IrLaMgGe<sub>2</sub> in F222, orthorhombic, I-4m2 order by GGA-PBEsol → volume 19.2 Å³/atom
HfBi<sub>2</sub>CaO<sub>6</sub> in P-6m2, hexagonal by HSE → volume 15.6 Å³/atom
CuUCsSe<sub>3</sub> in Cmcm, orthorhombic, +1.5% biaxial strain in the (100) plane by SevenNet-l3i5 (machine-learned potential) → volume 30.9 Å³/atom; vs observed: unstrained CuUCsSe3 (Cmcm): volume = 29.22 Å³/atom (153 K, diffraction)
Mn<sub>2</sub>CuSe<sub>4</sub> in C2/m, monoclinic by r²SCAN → volume 19.5 Å³/atom